Computed values

HISS gives an InMnVF₆(11-20) slab [P312, no. 149] (8.2 Å slab) a net moment of 0.78 μB/atom.

r2SCAN meta-GGA predicts that a Sc₃Co₂Pd(110) slab [P4/mmm, no. 123] (8.9 Å slab) has a net moment of 0.14 μB/atom.

r2SCAN meta-GGA predicts that a Co₅Al(10-10) slab [P-62m, no. 189] (14.9 Å slab) has a net moment of 1.44 μB/atom.

r2SCAN meta-GGA predicts that Ti4Co16CuNi3 [P-43m] (remark: doubtful) has a net moment of 1.00 μB/atom.

HISS gives LaCrS₃ [Pnma, no. 62] a net moment of 0.60 μB/atom.

AM05 gives CoCu₃ [P-6m2, no. 187] a net moment of 0.37 μB/atom.

DFT (PBEsol) gives SrEuAu₂Zn₄Ge₂ [Amm2, no. 38] a net moment of 0.68 μB/atom.

DFT (PBEsol) predicts that a UCuSb₂(100) slab [P4/nmm, no. 129] (12.9 Å slab) has a net moment of 0.57 μB/atom.

DFT (PBEsol) predicts that an Ir₆NiGa₅(001) slab [Immm, no. 71] (6.4 Å slab) has a net moment of 0.00 μB/atom.

HSEsol gives BaMn₂Bi₂ [I4/mmm, no. 139] (remark: not the ground state) a net moment of 1.89 μB/atom.

r2SCAN meta-GGA predicts that Rh₂CoCu₂Al₅ [Amm2, no. 38] has a net moment of 0.09 μB/atom.

r2SCAN meta-GGA gives the (110) surface of Hf4ZrFe5 [P4/mmm] (8.8 Å film) a net moment of 0.39 μB/atom.

DFT-LDA gives Cr₂Pd₅Pt [I4/mmm, no. 139] (remark: not the ground state) a net moment of 0.61 μB/atom.

DFT (PBEsol) gives a (111) film of Cs2MnBr6 (about 12 Å thick (on the ordered crystal's own axes)) a net moment of 0.33 μB/atom.

r2SCAN meta-GGA predicts that the (110) surface of Ti3Ru [Fm-3m] (11.0 Å film) has a net moment of 0.71 μB/atom.

r2SCAN meta-GGA predicts that a Fe₄Al₃(101) slab [I4/mmm, no. 139] (8.7 Å slab) has a net moment of 1.45 μB/atom.

r2SCAN meta-GGA predicts that a Fe₃SnGe(10-11) slab [R-3m, no. 166] (17.0 Å slab) has a net moment of 1.49 μB/atom.

DFT (PBEsol) gives a film with its surfaces parallel to the (0001) planes of Ir₄Co (~11 Å thick ({111} of the parent cubic lattice), outermost Ir replaced by Ru) a net moment of 0.30 μB/atom.

DFT-LDA gives UFe₂P₂ [I4/mmm, no. 139] a net moment of 0.00 μB/atom.

DFT (PBEsol) gives a GdPdSb₂(101) slab [P4/nmm, no. 129] (8.0 Å slab) a net moment of 1.75 μB/atom.

r²SCAN+SOC gives ThCr2Si2-type TbFe2Ge2 [I4/mmm] a net moment of 2.13 μB/atom. Measurements on it find a saturation moment per atom of 1.7 μB (in a saturating field, along c, 2 K, SQUID magnetisation at 70 kOe).

HSEsol predicts that InMnF3 [Ama2] (remark: not the ground state) has a net moment of 1.00 μB/atom.

HSE06 hybrid DFT predicts that Mn2PAs [Pmn21] has a net moment of 1.31 μB/atom.

DFT (PBEsol) predicts that a Rh₂Co₄Pt(11-20) slab [R3m, no. 160] (6.5 Å slab) has a net moment of 1.26 μB/atom.

DFT (PBEsol) gives a Sc₄FeAl₃(110) slab [P4/mmm, no. 123] (9.1 Å slab) a net moment of 0.05 μB/atom.

LC-ωPBE predicts that GdBiO₃ [Cm, no. 8] has a net moment of 1.40 μB/atom.

DFT (PBEsol) gives the (11-20) surface of PdNi7 [R-3m] (3.8 Å film) a net moment of 0.70 μB/atom.

DFT (PBEsol) predicts that a film with its surfaces parallel to the (10-10) planes of SrPt₂CuSi₂ (film thickness ~11 Å, plane indexed on the ordered lattice, Co replacing the outermost Pt atoms) has a net moment of 0.13 μB/atom.

DFT (PBEsol) gives VCr3Al5 [Imm2] a net moment of 0.22 μB/atom.

DFT (PBEsol) predicts that FePd6Au5 [Cmmm] has a net moment of 0.37 μB/atom.

HSE06 hybrid DFT predicts that a BaVAs₂O₈(100) slab [C2/m, no. 12] (8.2 Å slab) has a net moment of 0.08 μB/atom.

HISS predicts that a free-standing 2D crystal of vanadyl dibromide [Immm, no. 71] (number of layers: 2) has a net moment of 0.25 μB/atom.